First-principles data

C4 Hf5 O1 in R-3m was studied in DFT (r2SCAN), where its atomic volume equals 12 A^3/atom.
9R-ZnS in R3m was studied in DFT (r2SCAN), where its atomic volume equals 20 A^3/atom. When ZnS (P63mc) is measured, the volume is 19.81 Å³/atom (diffraction).
Within PET-OMAD-S+D3(BJ) (machine-learned potential), C$_{18}$H$_{12}$N$_{4}$ in P-1 (1 GPa) is found to have an atomic volume of 9 A^3/atom. In the lab, C18H12N4 (P-1) at ambient pressure shows a volume of 11.19 Å³/atom (295 K, diffraction).
Within DFT-PBEsol, N1 V4 in Pm-3m is found to have an atomic volume of 12 A^3/atom.
Mg2 S1 Se3 Zn2 in P3m1 was studied in DFT-PBEsol, where its atomic volume equals 23 A^3/atom.
Within DFT-PBEsol, ZnAl3AsSe4 in P1 is found to have an atomic volume of 24 A^3/atom.
Al1 C4 Cs2 Ga1 O12 in P-1 (+2% strain applied along the [100] axis) was studied in DFT (r2SCAN), where its atomic volume equals 14 A^3/atom.
Cu1 Ru1 Zn2 in R-3m was studied in DFT (r2SCAN), where its atomic volume equals 13 A^3/atom.
Within r2SCAN+D3(BJ), Mo2 Re1 S8 Sn1 in Pmm2 (Pmm2 configuration, 0% heteroatomic pairs) is found to have an atomic volume of 19 A^3/atom.
Within PET-OMAD-S+D3(BJ) (machine-learned potential), Mg1 S3 Te3 Zn5 in P3m1 (-0.75% strain applied along the [11-20] axis) is found to have an atomic volume of 23 A^3/atom.
Within r2SCAN+D3(BJ), Hf1 S8 Ta2 V1 in P2/m is found to have an atomic volume of 20 A^3/atom.
Fe3 In1 in P6$_{3}$/mmc (all spins aligned parallel) was studied in rMS-RPBEl, where its atomic volume equals 14 A^3/atom.
Co1 O3 Sn1 in R-3 (-3% strain applied along the [0001] axis) was studied in BEEF-vdW, where its atomic volume equals 12 A^3/atom.
Nb3B4 in Immm was studied in PET-MAD-S 1.6 (machine-learned potential), where its atomic volume equals 11 A^3/atom. When it is measured, the volume is 10.97 Å³/atom (diffraction).
Hf1 O4 Pb2 in I4/mmm was studied in rSCAN, where its atomic volume equals 15 A^3/atom.
Co1 W1 in Pmma was studied in hybrid DFT (HSE06), where its atomic volume equals 13 A^3/atom.
Within hybrid DFT (HSE06), Mn1 Nb1 Pd6 in P4/mmm is found to have an atomic volume of 15 A^3/atom.
Within MACE-MPA-0 (machine-learned potential), Au3 Ba1 Ga1 in I4mm is found to have an atomic volume of 24 A^3/atom.
Within PET-OMat-S (machine-learned potential), Ag2 Au1 in P-3m1 is found to have an atomic volume of 18 A^3/atom.
Li2 Pt1 Sr1 in Cmcm was studied in DFT (LDA), where its atomic volume equals 21 A^3/atom.
Within r2SCAN+rVV10, Co4 Sc2 Ti1 Zr1 in P4/mmm (+3.6% (100) biaxial strain) (remark: doubtful) is found to have an atomic volume of 16 A^3/atom.
Within DFT-PBEsol, Hf2 In1 V1 in P4/mmm (-0.5% (001) biaxial strain) is found to have an atomic volume of 19 A^3/atom.
tetragonal CHN in I4mm (1.5 GPa) was studied in HSE06+D3, where its atomic volume equals 12 A^3/atom.
Ba2 Br1 Cl3 in P-3m1 was studied in hybrid DFT (HSE06), where its atomic volume equals 31 A^3/atom.
Hf2 Se10 Sn2 Zr1 in P-3m1 (-1% (0001) biaxial strain) was studied in PET-MAD-S 1.6+D3(BJ) (machine-learned potential), where its atomic volume equals 25 A^3/atom.
La2MnCo3As4 in P-4m2 was studied in DFT-PBEsol, where its atomic volume equals 17 A^3/atom.
Within PET-OMat-S (machine-learned potential), Au1 P1 Ru1 in F-43m is found to have an atomic volume of 16 A^3/atom.
Within HSE12, Rh5Al3 in Cmmm (+1% biaxial strain in the (010) plane) is found to have an atomic volume of 13 A^3/atom.
Within vdW-DF3-opt1, CrIrTe in Cmcm (at 4 GPa) is found to have an atomic volume of 19 A^3/atom.
Cr3 Rh13 in Amm2 was studied in SevenNet-l3i5 (machine-learned potential), where its atomic volume equals 14 A^3/atom.
C$_{6}$H$_{12}$S$_{2}$ in P-1 (0.5 GPa) was studied in rVV10, where its atomic volume equals 9 A^3/atom.
Within DFT (LDA), Ca1 Cd1 O1 S1 in P6$_{3}$mc is found to have an atomic volume of 18 A^3/atom.